Computed values

We ran DFT (r2SCAN) on Sc8RhAg2 in #12 and found that its volume is 21.5 Å³ per atom.
When Sr5Ge4 in C2/m is calculated with DFT (r2SCAN), the volume is 30.4 Å³ per atom.
We ran r²SCAN+rVV10 on Ba2GeBi5 in I4mm and found that its volume is 35.1 Å³ per atom.
We ran DFT (r2SCAN) on Ca2TiPd3As4 in #115 and found that its volume is 19.3 Å³ per atom.
We ran r²SCAN+rVV10 on PtBi5 in Cm and found that its volume is 29.4 Å³ per atom.
We ran r²SCAN+rVV10 on Ba2Sb in #62 and found that its volume is 41.5 Å³ per atom.
We ran DFT (r2SCAN) on Ti6InSb2 in #189 and found that its volume is 18.9 Å³ per atom.
We ran r²SCAN+rVV10 on H2TeCl6 in #15 and found that its volume is 24.4 Å³ per atom.
We ran DFT (r2SCAN) on NiTeS in #31 and found that its volume is 19.5 Å³ per atom.
We ran r²SCAN+U on K2SrFeO4 in #82 and found that its volume is 17.2 Å³ per atom.
When NaGeAs3 in #11 is calculated with r²SCAN+rVV10, the volume is 24.1 Å³ per atom.
When Zr10CrSb4As in #97 is calculated with DFT (r2SCAN), the volume is 21.3 Å³ per atom.
We ran r²SCAN+U on Mn3Ti5O16 in Cm and found that its volume is 10.9 Å³ per atom.
We ran r²SCAN+rVV10 on C17H16N4 in #7 and found that its volume is 9.3 Å³ per atom.
Experimentally, C6H10N2O4 (Ibam) has a volume of 8.17 Å³/atom (293 K, diffraction). We ran r²SCAN+rVV10 on C6H10N2O4 in #72 and found that its volume is 7.7 Å³ per atom.
When RbCdFeBr5 in #15 is calculated with r²SCAN+U+rVV10, the volume is 32.3 Å³ per atom.
We ran DFT (r2SCAN) on Ba3Zn2Si2 in #12 and found that its volume is 30.6 Å³ per atom.
We ran r²SCAN+U on CaSnVO5 in #15 and found that its volume is 13.1 Å³ per atom.
We ran r²SCAN+U on sillenite Bi12CrO20 and found that its volume is 16.1 Å³ per atom.
We ran DFT (r2SCAN) on SrNiZn2 in #160 and found that its volume is 20.9 Å³ per atom.
We ran DFT (r2SCAN) on Fe2NiPd9 in #123 and found that its volume is 14.3 Å³ per atom.
When BaPd2Sn in #194 is calculated with DFT (r2SCAN), the volume is 26.0 Å³ per atom.
When Pd5SnP in P4/mmm is calculated with DFT (r2SCAN), the volume is 15.6 Å³ per atom.
We ran DFT (r2SCAN) on Ca2Pt6GeAs in #59 and found that its volume is 19.6 Å³ per atom.
When Sr2Au3InSn4 in #115 is calculated with DFT (r2SCAN), the volume is 25.8 Å³ per atom.
We ran r²SCAN+rVV10 on PrYNBr3 in C2/m and found that its volume is 27.1 Å³ per atom.
We ran DFT (r2SCAN) on CaAc2B10O19 in #5 and found that its volume is 10.7 Å³ per atom.
When copper(II) tantalate in #2 is calculated with DFT (r2SCAN), the volume is 12.4 Å³ per atom.
We ran DFT (r2SCAN) on Sr2HfGeO6 in #123 and found that its volume is 12.6 Å³ per atom.
We ran r²SCAN+rVV10 on Ba5Al4Bi5 in P4nc and found that its volume is 34.5 Å³ per atom.
When CaZnGe in P4/nmm is calculated with DFT (r2SCAN), the volume is 21.0 Å³ per atom.
When RaGa2Te4 in I422 is calculated with r²SCAN+rVV10, the volume is 36.3 Å³ per atom.